Crystal; Symmetry; System; Method; Remark; Calculated band gap [eV]; expt.
BeZn4S3Te2; R3m; -; DFT (LDA); -; 0.3; -
orthorhombic Fe2NiPd; #65; on the lattice of Fe2PtPd; PBEsol+SOC; -; 0.0; -
SnGe5N8; F-43m; +1.6% biaxial strain in the (001) plane, other dimensions held; r2SCAN+SOC; -; 1.8; -
NaSr2LaSe4; P2/m; on the lattice of NaSr2LaS4; PBEsol+D3; -; 1.1; -
tetragonal Pd6SiY; #123; -; AM05; -; 0.0; -
rhombohedral STeW; #160; -1% biaxial strain in the (0001) plane; DD-RSH-CAM; -; 1.1; -
HfTiSi; P-62m; -; DFT-HSE06; -; 0.0; -
tetragonal Mo5Pt2Ta; #115; -; DFT-PBEsol; -; 0.0; -
ZnHgTe2; P3m1; -; B1WC; -; 0.9; -
trigonal Cd3MgS4; #156; +1.5% uniaxial strain along [0001]; DFT-HSE06; -; 2.5; -
orthorhombic Al2CNTi2; #44; -; DFT-HSE06; -; 0.0; -
tetragonal BaO12Sr3Ti4; #123; -; HSE12s; -; 3.5; Ba0.25Sr0.75TiO3 (alloy, Pm-3m): band gap 3.4 eV (film, UV-vis spectrophotometry)
monoclinic Ag3Al2Cu; #6; -; DFT-HSE06; -; 0.0; -
LiFeBr4; I-4; on the lattice of LiFeCl4; HISS; doubtful: it relaxed to a cell whose proportions differ from the given one's by over 8%; 3.5; -
Na2TlInBr4; P2/m; +3% uniaxial strain along [100], other dimensions held; DFT-HSE06; -; 3.4; -
tetragonal AlI4Li; #82; -; DFT (LDA); -; 3.3; -
tetragonal C4CdHgN4S4; #82; +3% uniaxial strain along [100]; DFT-r2SCAN; -; 2.8; unstrained C4CdHgN4S4 (I-4): band gap 3.27 eV
tetragonal Ca2KRbSb2; #99; -; DD-r2SCANH+SOC; -; 2.7; -
tetragonal BaGe3Pd; #107; -1% uniaxial strain along [110]; DFT (LDA); -; 0.0; -
SrAgSi3; I4mm; +2.4% biaxial strain in the (110) plane; DFT-r2SCAN; -; 0.0; -
tetragonal Al2SiTi; #119; -; DFT-PBEsol; -; 0.0; -
MgCd3STe3; Pm; -; AM05; -; 0.5; -
Li2PbGeSeS3; Cm; -; M06-SX; -; 3.0; -
tetragonal Ag2MgS4Sn; #82; -; DD-r2SCANH; -; 2.4; -